First-principles data

With HISS, we obtain for TiMoN (space group Pmn2₁, no. 31) a calculated VBM–CBM gap of 0.00 eV. Calculations on Sr₂CdAsSb (space group Cmc2₁, no. 36) ((010) in-plane biaxial strain of +1.5%, no out-of-plane cell relaxation) with DD-r2SCANH yield a calculated VBM–CBM gap of 1.09 eV. Calculations on PtSeTe (space group P3m1) with MS2 yield a calculated VBM–CBM gap of 0.00 eV. With DD-PBE0, we obtain for Ba₂AlTaO₆ (space group Fm3̄m, no. 225) (under 5 GPa) a calculated VBM–CBM gap of 5.54 eV. Experimentally, unstrained AlN (zincblende, F-43m) has a band gap of 5.4 eV (298 K). With GW (G₀W₀@HSE06), we obtain for zinc blende AlN (ε_[001] = +3%, uniaxial) a calculated VBM–CBM gap of 5.21 eV. Experimentally, SnSSe (alloy, P-3m1) has a band gap of 1.59 eV (nanostructure, diffuse reflectance). Calculations on SnSSe (space group P6₃mc, no. 186) with DFT (LDA) yield a calculated VBM–CBM gap of 0.32 eV. With HSE06+D3(BJ), we obtain for HfSnS₄ (space group Cm, no. 8) a calculated VBM–CBM gap of 1.81 eV. Calculations on FeAsF6 (space group R-3) with GW (G₀W₀@HSE06) (remark: not the ground state) yield a calculated VBM–CBM gap of 4.84 eV. Calculations on Cs₃ReO₄ (space group I4̄2m, no. 121) with hybrid DFT (HSE06) yield a calculated VBM–CBM gap of 3.16 eV. With hybrid DFT (HSE06), we obtain for Rb4RuO4 (space group C2/m) (+2.25% shear strain between [100] and [010]) a calculated VBM–CBM gap of 1.95 eV. Calculations on InGaSTe2 (space group Cc) (-0.5% biaxial strain in the (001) plane) with DFT (r2SCAN) yield a calculated VBM–CBM gap of 1.74 eV. Calculations on Ni₂AlSi₂ (space group P3̄m1, no. 164) with HISS yield a calculated VBM–CBM gap of 0.00 eV.